Calculated properties

Q: What does r²SCAN+rVV10 give for VPtTe4 (P2/m) (+6.75% shear strain between [100] and [010])?
A: The density of states within about 0.2 eV of the Fermi energy is 0.430 states/eV per atom, the spin polarization P close to the Fermi level is 25.11 % and the largest atomic spin magnetic moment is 1.863 Bohr magnetons.

Task: estimate the PBE+U result for Mn2BO3F (Pnma, no. 62).
Answer: largest atomic spin magnetic moment 4.650 Bohr magnetons

Q: What does PBE give for SnPSe3 (P21/c)?
A: The lattice parameter a is 6.959 Å, the unit cell dimension b is 7.867 Å, the cell parameter along the c axis is 12.03 Å, the theoretical density is 4.715 g/cm3, the average nearest-neighbor distance ⟨dNN⟩ is 2.355 Å and the β (conventional cell) is 124.2 deg.
In the lab, it shows a = 6.81, b = 7.679, c = 11.706 Å (diffraction structure determination, on the paper's own axes) and a density of 5.056 g/cm³ (single crystal, calculated from X-ray cell).

Q: What does PBE+U give for CsNaCoO2 (Cccm)?
A: The ΔHf is -1.4 eV atom⁻¹.